{"compound": "MoNiAl₂", "space_group": "Fm3̄m", "system": "ε_biax = +1% in the (001) plane", "method": "DFT-PBEsol", "phonon-limited resistivity at 300 K [μΩ cm]": 31.6}
{"compound": "Sc₂Cu₂GeSn", "space_group": "P3m1", "method": "DFT-PBEsol", "remark": "without LO-TO splitting", "highest zone-center phonon frequency [cm-1]": 271}
{"compound": "SrS₂O₆", "space_group": "R3", "method": "DFT-PBEsol", "remark": "doubtful: it includes the strain energy of another functional's geometry", "formation energy [eV/atom]": -1.83}
{"compound": "B1 CdS", "system": "ε_biax = -1% in the (001) plane", "expt.": "unstrained CdS (P63mc): band gap = 2.58 eV (at 1.3 K)", "method": "DFT (r2SCAN)", "calculated smallest direct gap [eV]": 2.353}
{"compound": "SnS₂", "space_group": "Fd3̄m", "system": "shear strain of +5.4% between the [001] and [110] directions", "method": "DFT (r2SCAN)", "mean distance to the nearest neighbour [Å]": 2.569, "shortest distance from Sn to its first shell of neighbours [Å]": 2.555, "longest distance from Sn to its first shell of neighbours [Å]": 2.603}
{"compound": "CsCuClBr", "space_group": "Cmcm", "method": "DFT-PBEsol", "volume [Å³/atom]": 29.0}
{"compound": "BaCa2SeO6", "space_group": "R-3", "method": "MACE-MPA-0+D3(BJ) (machine-learned potential)", "elastic Debye temperature [K]": 415.8}
{"compound": "IrIn₂", "space_group": "Fm3̄m", "method": "vdW-DF-C09", "volume [Å³/atom]": 21.5}
{"compound": "CaZn₂SiAs", "space_group": "I4mm", "method": "PET-OMat-S (machine-learned potential)", "volume [Å³/atom]": 19.8}
{"compound": "Li3PTeSe3", "space_group": "Cm", "system": "+1.5% biaxial strain in the (100) plane", "method": "DFT-PBEsol", "volume [Å³/atom]": 24.2}
{"compound": "Al₂Ga₂Sb₃As", "space_group": "P3m1", "method": "DFT (LDA)", "remark": "doubtful: the gap is so narrow that the bands may be crossed or inverted", "calculated smallest direct gap [eV]": 0.053}
{"compound": "BaSrMg₄Ag₆", "space_group": "P6/mmm", "system": "ε_biax = +3% in the (101̄0) plane", "method": "PET-OMAD-S (machine-learned potential)", "energy relative to the unstrained cell [meV/atom]": 9.345, "mean in-plane stress, positive in tension [GPa]": 2.152}
{"compound": "VNb₂Pt", "space_group": "P4₂/mmc", "method": "PET-OMat-S (machine-learned potential)", "bulk modulus [GPa]": 205}
{"compound": "CaPt₂Sn", "space_group": "P4/mmm", "method": "DFT-PBEsol", "density of states within about 0.2 eV of the Fermi level [states/eV per atom]": 0.456, "mean Fermi velocity [10⁵ m/s]": 6.814, "Drude plasma energy (mean over directions) [eV]": 6.372, "Drude plasma energy (in the basal plane) [eV]": 5.732, "Drude plasma energy (along c) [eV]": 7.491, "resistivity times mean free path, ρλ (mean over directions) [10⁻¹⁶ Ω m²]": 10.46}
{"compound": "Hf₂GaBi₃", "space_group": "P4̄m2", "system": "ε_biax = -1.5% in the (001) plane", "method": "DFT (r2SCAN)", "calculated band gap [eV]": 0.00}
{"compound": "W₃VC₄", "space_group": "Amm2", "method": "hybrid DFT (HSE06)", "density of states within about 0.2 eV of the Fermi level [states/eV per atom]": 0.349}
{"compound": "cubic antiperovskite Sr₃GeO", "method": "SOGGA", "lowest optical phonon at the zone centre (negative if imaginary) [cm⁻¹]": 70.71}
{"compound": "AgSc₂AsSe₂", "space_group": "I4̄m2", "method": "BEEF-vdW", "elastic constant C13 [GPa]": 40.80, "elastic constant C33 [GPa]": 48.06, "elastic constant C44 [GPa]": 10.53, "Poisson's ratio (Hill average)": 0.412, "longitudinal speed of sound in a polycrystal [km/s]": 3.706, "transverse speed of sound in a polycrystal [km/s]": 1.430}
{"compound": "Ta₂Al₃In", "space_group": "Fmmm", "method": "DFT (LDA)", "density of states within about 0.2 eV of the Fermi level [states/eV per atom]": 0.642}
{"compound": "Ca2HfZrSbP3", "space_group": "Pm", "method": "rev-vdW-DF2", "calculated band gap [eV]": 0.00}
{"compound": "Zr5Sn3O16", "space_group": "P1", "method": "DFT-PBEsol", "static dielectric constant": 21.5}
{"compound": "GaAlB₂N₄", "space_group": "R3m", "system": "pressure: 6 GPa", "method": "DFT-PBEsol", "calculated smallest direct gap [eV]": 3.610}
{"compound": "Sc₄ZrO₄", "space_group": "I4/m", "method": "DFT (r2SCAN)", "volume [Å³/atom]": 12.5}
{"compound": "Pb₄SnSe₂Te₃", "space_group": "R3m", "method": "PET-OMAD-S (machine-learned potential)", "lowest optical phonon at the zone centre (negative if imaginary) [cm⁻¹]": 31.62}
{"compound": "Ga4Al3N7", "space_group": "R3m", "method": "DFT (r2SCAN)", "volume [Å³/atom]": 8.9}
{"compound": "YGa3Al2", "space_group": "P-3m1", "method": "MS2", "calculated band gap [eV]": 0.00}
{"compound": "Ta2Zr4C3", "space_group": "P3m1", "method": "SevenNet-0 (machine-learned potential)", "elastic constant C44 [GPa]": 37.40, "Poisson's ratio (Hill average)": 0.353, "longitudinal speed of sound in a polycrystal [km/s]": 5.187, "transverse speed of sound in a polycrystal [km/s]": 2.475, "elastic Debye temperature [K]": 328.3}
{"compound": "CaB₂HfO₆", "space_group": "R3̄c", "method": "DFT (r2SCAN)", "lattice constant a [Å]": 4.902, "lattice constant c [Å]": 32.71, "density [g/cm³]": 4.921, "mean distance to the nearest neighbour [Å]": 1.549, "shortest distance from B to its first shell of neighbours [Å]": 1.375, "longest distance from B to its first shell of neighbours [Å]": 1.375}
{"compound": "Al₂Se₃", "space_group": "Cc", "system": "ε_biax = -2% in the (001) plane", "expt.": "unstrained Al2Se3 (Cc): band gap = 3.1 eV", "method": "HISS", "calculated smallest direct gap [eV]": 3.496, "energy relative to the unstrained cell [meV/atom]": 4.593, "mean in-plane stress, positive in tension [GPa]": -1.578}
{"compound": "ScNaF4", "space_group": "P4/mmm", "method": "MS-PBEl", "formation energy [eV/atom]": -3.45}
{"compound": "WMoSn", "space_group": "I4/mmm", "system": "ε_biax = +1% in the (001) plane", "method": "vdW-DF3-opt2", "density of states within about 0.2 eV of the Fermi level [states/eV per atom]": 0.365}
{"compound": "MgTa₃B₈", "space_group": "P6/mmm", "method": "DFT-PBEsol", "bulk modulus [GPa]": 249}